First-principles data

compound  symmetry  functional  bulk modulus [GPa]  expt.
arsenic trisulfide (As₂S₃)  No. 166  r²SCAN+rVV10  42  As2S3 (monoclinic alpha (orpiment), P21/c): bulk modulus = 13.3 GPa (300 K, high-pressure powder XRD)
WRe6Ir  P-6m2  DFT-r2SCAN  378  -
Be₃Mg  No. 221  DFT-PBEsol  83  -
TiZr₂GeO₈  No. 82  r²SCAN+rVV10  225  -
Be₄CuO₄F  No. 166  r²SCAN+U  192  -
Mn₂Pa  No. 139  DFT-r2SCAN  79  -
Ni11GaGe6O24  P-3m1  DFT-r2SCAN  206  -
Cs₇Pb₇O₁₂B  No. 146  DFT-r2SCAN  18  -
YRu3B2  P6/mmm  DFT-PBEsol  242  -
HfGaBeN₃  No. 9  DFT-r2SCAN  163  -
Hg₂MgCs₂Te₄  No. 15  r²SCAN+rVV10  20  -
AgOsMg₂  No. 225  DFT-r2SCAN  110  -
Zn₂Mg₂N₂IBr  No. 61  r²SCAN+rVV10  55  -
Sn₂AsTe  No. 166  DFT-PBEsol  59  -
Cu3Sn  Pm-3m  r²SCAN+rVV10  132  Cu3Sn (Pmmn): bulk modulus = 113.8 GPa (ultrasonic pulse-echo)
Te3Se  C2  r²SCAN+rVV10  23  -